Calculated properties

formula & symmetry & system & functional & remark & result & experimental value \\
\hline
rock-salt LiCl & - & (110)-plane biaxial strain: +1.5% & DFT (r2SCAN) & - & V/N 17.1 Å^3/atom & unstrained LiCl (Fm-3m): volume = 17.00 Å³/atom (diffraction) \\
RePtS₄ & #10 & - & SevenNet-l3i5 (machine-learned potential) & doubtful: it includes the strain energy of another functional's geometry & ΔEf -0.28 eV per atom & - \\
Pd₂NiCd & #25 & ferromagnetic & DFT (LDA) & - & a 2.765 angstrom; lattice parameter b 4.367 angstrom; lattice parameter c 4.659 angstrom; mass per unit volume 11.33 g cm⁻³; ⟨dNN⟩ 2.654 angstrom & - \\
Cd₃In₂GeO₈ & #8 & - & DFT (LDA) & doubtful: the gap is so narrow that the bands may be inverted & hole conductivity effective mass (directional harmonic mean) 4.121 m_e & - \\
ordered Ta₀.₅Nb₀.₅C & #25 & - & DFT-PBE & - & mass per unit volume 10.66 g cm⁻³; ⟨dNN⟩ 2.270 angstrom & - \\
ordered Sc₀.₅In₀.₅N & #6 & uniaxially strained by -3% along [100] & PET-OMat-S (machine-learned potential) & - & elastic strain energy 10.13 meV per atom; uniaxial stress σ (positive in tension) -8.904 GPa & - \\
ordered Mg₀.₃₇₅Cd₀.₁₂₅Zn₀.₅O & #6 & external pressure of 12 GPa & HSE06@PBE & - & calculated lowest direct bandgap 3.274 eV & - \\
Zr₄Al₂CN & #164 & - & PET-OMat-S (machine-learned potential) & without LO-TO splitting & highest Γ-point phonon frequency 575 cm-1 & - \\
Zn₅Sn & #155 & - & DFT-PBE & - & V/N 18.7 Å^3/atom & - \\
Nb₄O₅S₅ & #2 & - & DFT-PBE & - & V/N 23.7 Å^3/atom & - \\
InB₃N₂As₂ & #160 & external pressure of 16 GPa & DFT-PBEsol & - & a 3.149 angstrom; lattice parameter c 31.29 angstrom; mass per unit volume 6.027 g cm⁻³; ⟨dNN⟩ 1.730 angstrom; min. As–1NN distance 1.953 angstrom; d_max from As to its first coordination shell 1.993 angstrom & - \\
ordered Si₀.₅Sn₀.₅ & #160 & ε_biax = -3% in the (0001) plane, all other strains zero & DFT-PBEsol & - & calculated Eg 0.31 eV & - \\
NaNO₃ & #155 & sheared by +4.5% between the [11̄00] and [0001] axes & hybrid DFT (HSE06) & - & calculated lowest direct bandgap 5.368 eV & - \\
Ce₂Ru₃Pt₃B₄ & #191 & - & DFT-PBEsol & - & V/N 13.4 Å^3/atom & - \\
WSiC₂ & #156 & P3m1 atomic arrangement with 12% mixed pairs & DFT (r2SCAN) & - & V/N 11.6 Å^3/atom & - \\
MnSnNP & #156 & - & DFT-PBE & - & density of states within about 0.2 eV of the Fermi energy 0.498 states/eV per atom; average vF 3.203 10⁵ m/s; spin polarisation in the vicinity of the Fermi level -21.56 %; maximum local spin moment 2.472 μ_B & - \\